Compound	Symmetry	System	Method	Remark	Result	measured
Cd3SnSeTe3	R3m, #160	-	GGA-PBEsol	-	directional harmonic mean hole mass ⟨1/mh*⟩⁻¹ 0.436 m₀	-
zinc-blende cadmium sulfide	F-43m, #216	(110) in-plane biaxial strain of -1%	r2SCAN meta-GGA	without LO-TO splitting	highest-frequency Γ mode without LO–TO splitting 235 cm^-1	CdS (F-43m): highest zone-centre phonon 246 cm⁻¹ (film, 4.1 nm, 100 K, in situ resonant Raman)
Ta2Mo3N5	P-6m2, #187	-	r2SCAN meta-GGA	-	bulk resistivity at room temperature 57.1 μΩ cm	-
Sr3InO	Pm-3m, #221	(001) in-plane biaxial strain of -2%	rev-vdW-DF2	doubtful	E(ε) − E(0) 3.517 meV per atom	-
Sc2RuIn	P4/mmm	at 1.5 GPa	r2SCAN meta-GGA	-	lowest zone-centre optic mode frequency (negative when imaginary) 113.5 cm^-1	-
Ca2AuAg	P4/mmm	-	rev-vdW-DF2	-	E_form -0.57 eV atom⁻¹	-
MgBeHg2S4	I-42m	-	HISS	-	theoretical band gap 2.59 eV	-
In6BiSbTe4	C2/m	-	PET-OMAD-S (machine-learned potential)	-	bulk modulus B 46 GPa	-
HfPtS4	P-3m1	-	DD-RSH-CAM	-	theoretical Eg^dir 2.077 eV	-
Ga4SeSTe4	P1	-	MACE-MPA-0 (machine-learned potential)	-	average volume per atom 30.6 Å³/atom	-
Ba2Ga4Se3STe4	Pm	-	r2SCAN meta-GGA	-	ε∞ (isotropic average) 6.163; static refractive index n(0) averaged over directions 2.483	-
TiNbC	R3m	-	r2SCAN meta-GGA	-	basal-plane ρλ 11.73 10⁻¹⁶ Ω m²; product of resistivity and electron mean free path along the c direction 8.242 10⁻¹⁶ Ω m²	-